[DFT-PBEsol] Cd3Hg2S4Te in Imm2: volume = 26.8 Å³ per atom
[SevenNet-l3i5 (machine-learned potential)] SnGeP2 in I-42d (remark: doubtful: it relaxed to a cell whose proportions differ from the given one's by over 8%): volume = 24.6 Å³ per atom
[DFT-r2SCAN] AuAgSn4 in P4/mmm: volume = 25.4 Å³ per atom
[HSE06+D3] rhombohedral S: volume = 26.0 Å³ per atom [lab value: volume = 23.56 Å³/atom (183 K, diffraction)]
[GFN1-xTB (tight binding)] NbMo2S3Se3 in P3m1 (remark: doubtful: it relaxed to a cell whose proportions differ from the given one's by over 8%): volume = 17.9 Å³ per atom
[DFT-r2SCAN] Ir7Pt in Fmm2, -1.5% uniaxial strain along [001]: volume = 14.4 Å³ per atom
[PET-OMat-S (machine-learned potential)] Ag3TeSe4 in Cmmm, -0.5% uniaxial strain along [001] (remark: doubtful: the cells may differ in a second way, such as a distortion that only some of them made, so their differences needn't come from the stated change): volume = 22.9 Å³ per atom
[PET-OMAD-S (machine-learned potential)] Y3GaO6 in Cmc21, at 2.5 GPa: volume = 12.8 Å³ per atom
[DFT (LDA)] WRuIr2O8 in Cmm2: volume = 10.5 Å³ per atom
[DFT-r2SCAN] monoclinic YNbO4, -2.25% biaxial strain in the (010) plane: volume = 12.0 Å³ per atom [lab value: unstrained YNbO4 (C2/c): volume = 12.36 Å³/atom (diffraction)]
[SevenNet-0 (machine-learned potential)] MgSnO2 in Pmmn: volume = 14.9 Å³ per atom
[DFT-HSE06] La3TaS7 in Cmcm: volume = 24.1 Å³ per atom